- trigonal strontium digermanide (SrGe2) in P-3m1, No. 164: PBE formation energy from the elements -0.50 eV per atom
- marcasite-type chromium diantimonide: SCAN formation energy from the elements -0.03 eV per atom
- hafnium indium carbide MAX phase: PBE+D3 longitudinal sound speed cl 4.85 km s⁻¹, transverse speed of sound 2.94 km s⁻¹, Debye temperature θD 374 K [expt.: Debye temperature 330 K (211 MAX phase, calorimetric)]
- orthorhombic NaSc(SeO3)2 in Pnma, No. 62: HSE06 a 12.926 angstrom, b-axis lattice constant 5.495 angstrom, c-axis lattice parameter 8.216 angstrom [expt.: a = 12.807, b = 5.465, c = 8.141 Å (298 K, diffraction, on the paper's own axes)]
- tetragonal barium molybdate: PBEsol bulk modulus 63 GPa [expt.: bulk modulus 56 GPa (scheelite, high-pressure synchrotron powder X-ray diffraction)]
- antifluorite rubidium sulfide: optB86b-vdW volume 38.1 A^3/atom [expt.: volume 37.31 Å³/atom (diffraction)]
- h-lutetium manganite in P6_3cm, No. 185: rev-vdW-DF2 single-crystal elastic constant C33 346 GPa, single-crystal elastic constant C44 94.8 GPa, single-crystal elastic constant C66 55.0 GPa
- fct iron platinum: r²SCAN+rVV10 formation energy from the elements -0.33 eV per atom [expt.: formation enthalpy -45.9 kJ/mol (give or take 0.02)]
- alpha-ferric oxide in R-3c, No. 167: RPBE formation energy from the elements -1.16 eV per atom [expt.: formation enthalpy -196.5 kcal/mol (hematite, 298 K)]
- orthorhombic cesium tetrachlorocuprate (Cs2CuCl4) in Pnma, No. 62: MS2 volume 33.5 A^3/atom [expt.: volume 32.88 Å³/atom (diffraction)]
- CuAs2O4 in P42/mbc: MS2 volume 15.1 A^3/atom [expt.: volume 14.69 Å³/atom (diffraction)]
- orthorhombic molybdenum borocarbide (Mo2BC) in Cmcm, No. 63: BLYP bulk modulus 282 GPa